ordered CuGa0.5Al0.5O2 [P-3m1, #164], under biaxial strain of +3% in the (0001) plane, other dimensions fixed | PBE0 | calculated minimum direct band gap 4.527 eV
rock-salt CaS [Fm-3m, #225], P = 1.5 GPa | GW (G0W0@LDA) | calculated minimum direct band gap 5.027 eV; vs observed: CaS (Fm-3m) at ambient pressure: smallest direct gap 5.3 eV
ordered K0.5Li0.5NbO3 [R3, #146] | PBE | calculated minimum direct band gap 2.735 eV
BeCd4Zn3Te8 [Pm], +2% biaxial strain in the (100) plane | PBE+D3(BJ) | calculated minimum direct band gap 1.172 eV
cubic PbHfO3, P = 4 GPa | HSE06@PBE | calculated minimum direct band gap 3.518 eV; vs observed: PbHfO3 (perovskite, Pbam) at ambient pressure: band gap 3.4 eV (optical measurement)
RbCa4AsO3 [P-6m2, #187] | r2SCAN | calculated minimum direct band gap 2.074 eV
sphalerite (ZnS), ε_[111] = -2%, uniaxial | GW (G0W0@PBE) | calculated minimum direct band gap 3.285 eV; vs observed: unstrained ZnS (zincblende, F-43m): band gap 3.7 eV (300 K)
ordered AlAs0.5Sb0.5 [P-4m2, #115] | GLLB-SC | calculated minimum direct band gap 1.487 eV
Mg5Zn2O7 [R-3m, #166] | PBEsol | calculated minimum direct band gap 3.154 eV
HfSiC2 [P63mc] | WC | calculated minimum direct band gap 1.012 eV
ordered Cd0.25Zn0.75Te [Cm, #8], -2.25% isotropic strain within the (001) plane | HSE06@PBE | calculated minimum direct band gap 1.897 eV
SnSSe, 2D form, uniaxial strain ε_yy = +1.5%, y in-plane and ⊥ shortest lattice vector | WC | calculated minimum direct band gap 0.892 eV
SnSi2O6 [C222, #21], P = 3 GPa | GLLB-SC | calculated minimum direct band gap 6.502 eV
ordered MoS0.5Se1.5 [P3m1, #156], +1.5% shear deformation between [1-100] and [11-20] | GFN1-xTB (tight binding) | calculated minimum direct band gap 0.923 eV
K2TiF6 [P-3m1, #164], +3% shear deformation between [11-20] and [1-100] | PBE | calculated minimum direct band gap 4.822 eV
ordered InGa0.5Al0.5O3 [P-6m2, #187], +2% isotropic strain within the (11-20) plane | HSE06@PBE | calculated minimum direct band gap 3.551 eV